Computed values

ZnInGaZrN<sub>4</sub> [Pm]; DFT (PBEsol); average electron effective mass 0.18 m0
Sr<sub>3</sub>Hg<sub>2</sub>Mg<sub>2</sub>P<sub>4</sub> [P-3m1]; DFT (PBEsol) (remark: without LO-TO splitting); highest-frequency Γ mode without LO–TO splitting 316 cm⁻¹
Ti<sub>4</sub>Si<sub>3</sub>Pt [Cmmm]; DFT (r2SCAN); atomic volume 14.5 Å³ per atom
Cu<sub>2</sub>InGaO<sub>4</sub> [Pnnm]; DFT (PBEsol); heat of formation -1.24 eV per atom
CoPd<sub>3</sub>Ni<sub>4</sub> [P4/mmm]; DFT (r2SCAN) (remark: without LO-TO splitting); highest-frequency Γ mode without LO–TO splitting 259 cm⁻¹
PtPdAgMg [Pmmm]; DFT (r2SCAN); D(E) averaged from about 0.2 eV below to about 0.2 eV above E<sub>F</sub> 0.365 states/eV per atom; Fermi velocity averaged over the Fermi surface 7.294 10⁵ m/s; Drude ħω_p (rms average over x, y and z) 6.550 eV; direction-averaged ρλ 10.15 10⁻¹⁶ Ω m²
magnetite (Fe3O4) [Fd-3m], at 20 GPa; CHGNet 0.3.0 (machine-learned potential) (remark: without LO-TO splitting); highest-frequency Γ mode without LO–TO splitting 639 cm⁻¹; vs measured: Fe3O4 (cubic spinel (above Verwey transition), Fd-3m) at ambient pressure: highest zone-centre phonon = 670 cm⁻¹ (single crystal, 150 K, polarized Raman scattering)
Mg2Si2P3Sb [C2]; MS1; heat of formation -0.35 eV per atom